Simulation summary

cubic KNbO$_3$, at 4 GPa / HSE06 / theoretical smallest direct gap 3.612 eV
AsF$_3$S (Pnma, orthorhombic) / B1WC / theoretical smallest direct gap 3.720 eV
La$_2$O$_6$PbSr (R$\bar{3}$, rhombohedral) / r2SCAN / energy of formation -2.8 eV per atom
Ba2MgSeO6 (Fm-3m), +2.4% biaxial strain in the (001) plane / LDA / volume 13 Å³ per atom
zinc-blende SiSn, +1.5% biaxial strain in the (111) plane / PET-OMat-S (machine-learned potential) / energy relative to the unstrained cell 4.811 meV/atom / mean in-plane stress, positive in tension 1.748 GPa
Na2SrBe2F8 (R-3m), +1.2% shear strain between [11-20] and [1-100] / HSE06 / mean electron mass 0.56 electron masses
As$_3$B$_2$In$_2$P (Cm, monoclinic) / PET-OMAD-S (machine-learned potential) / energy of formation 0.2 eV per atom
Sn2H2Cl4 (P21/c) / HISS+SOC / theoretical band gap 4.9 eV
TiCs2Cl4IBr (I4mm) / r2SCAN / energy of formation -2.0 eV per atom
PTa (Cmcm, orthorhombic) / AM05 (remark: doubtful: it includes the strain energy of another functional's geometry) / energy of formation -0.7 eV per atom
PuRu$_2$Si$_2$ (Fmmm, orthorhombic), +3.6% biaxial strain in the (001) plane / PBEsol (remark: not the ground state) / longest distance from Pu to its first shell of neighbours 3.252 Å / strain normal to the (001) plane -2.905 %
MnAu2Ag6 (P-1) / PBEsol+DMFT / largest lasting moment of a d shell in the paramagnet 3.833 μB / largest instantaneous moment of a d shell 3.908 μB
AgAlCuPt (Pmmm, orthorhombic) / r2SCAN / lattice constant a 3.592 Å / lattice constant b 3.868 Å / lattice constant c 4.148 Å / density 11.34 g/cm³ / mean distance to the nearest neighbour 2.639 Å / shortest distance from Al to its first shell of neighbours 2.639 Å
F$_2$O$_9$Pb$_2$Ti$_4$ (C2/m, monoclinic), +2% biaxial strain in the (010) plane / LDA / theoretical band gap 2.3 eV [experiment: unstrained F2O9Pb2Ti4 (C2/m): band gap 3.0 eV (powder, UV-visible diffuse reflectance)]
Bi$_6$Pt$_4$Sr (C2/c, monoclinic) / MACE-MPA-0 (machine-learned potential) / shear modulus (Hill average) 18.33 GPa / Young's modulus (Hill average) 50.53 GPa / Poisson's ratio (Hill average) 0.378 / longitudinal speed of sound in a polycrystal 2.858 km/s / transverse speed of sound in a polycrystal 1.266 km/s / elastic Debye temperature 140.1 K
C$_{12}$Cl$_8$N$_4$S$_2$ (C2/m, monoclinic), at 2 GPa / r²SCAN+rVV10 / volume 15 Å³ per atom
F (R-3m), at 6 GPa / LDA (remark: doubtful) / hole mass (harmonic mean over directions) 2.721 m_e
Ag$_2$PRbS$_4$ (I$\bar{4}$2m, tetragonal) / PBEsol / density 4.265 g/cm³ / mean distance to the nearest neighbour 2.325 Å / lattice constant a 6.554 Å / lattice constant c 8.348 Å / mean distance from the Rb site to its 8 nearest neighbours 3.306 Å
Ni7Pt2 (P-31m) / MACE-MPA-0 (machine-learned potential) / energy of formation 0.0 eV per atom
Au$_2$Ga$_2$Pd$_3$ (C2/m, monoclinic), -2% uniaxial strain along [001] / r2SCAN (remark: doubtful: the cells may differ in a second way, such as a distortion that only some of them made, so their differences needn't come from the stated change) / density of states within about 0.2 eV of the Fermi level 0.330 states/eV per atom / energy relative to the unstrained cell -4.042 meV/atom / uniaxial stress, positive in tension -0.477 GPa
In4NP2Sb (P3m1), P3m1 order with 10% unlike pairs / r2SCAN / volume 25 Å³ per atom
Co$_4$Fe$_3$Pd (Pm, monoclinic), +0.75% biaxial strain in the (001) plane / EAM (force field) / volume 12 Å³ per atom
BaCa$_3$O$_{12}$ (C2, monoclinic) / SevenNet-l3i5 (machine-learned potential) (remark: without LO-TO splitting) / top optical phonon 865 cm⁻¹
InSe$_2$Tl (I4/mcm, tetragonal), on the lattice of TlInTe2 / GLLB-SC / theoretical band gap 2.5 eV [experiment: unstrained InSe2Tl (TlSe type, I4/mcm): smallest direct gap 1.36 eV (single crystal, forbidden direct transition fit, optical absorption)]
C$_{10}$H$_{14}$O$_4$Pt (P$\bar{1}$, triclinic), at 6 GPa / LDA / mean electron mass 1.78 electron masses
F$_2$HTl (P6$_3$/mmc, hexagonal) / Hartree-Fock / theoretical smallest direct gap 11.56 eV
Cu$_2$La$_2$S$_5$ (P4$_2$/m, tetragonal) / r2SCAN / elastic constant C33 143.8 GPa / elastic constant C44 15.08 GPa / Poisson's ratio (Hill average) 0.356 / longitudinal speed of sound in a polycrystal 4.670 km/s / transverse speed of sound in a polycrystal 2.208 km/s / elastic Debye temperature 263.2 K
Mo$_6$NbRu (P4/mmm, tetragonal) / PET-OMat-S (machine-learned potential) / bulk modulus 238 GPa
HNiS$_2$ (Pmn2$_1$, orthorhombic) / RPA@r²SCAN / energy of formation -0.3 eV per atom
Cd$_3$Hg$_3$S$_2$Se$_4$ (P3m1, trigonal) / N12 / energy of formation -0.3 eV per atom
H8N2ClF (F-43m), at 2.5 GPa / MS2 / hole mass (harmonic mean over directions) 1.887 m_e
SrCu2SiS4 (P-42c), at 3 GPa / HSE06 / theoretical smallest direct gap 2.080 eV [experiment: SrCu2SiS4 (P31) at ambient pressure: smallest direct gap 3.4 eV (powder, diffuse reflectance)]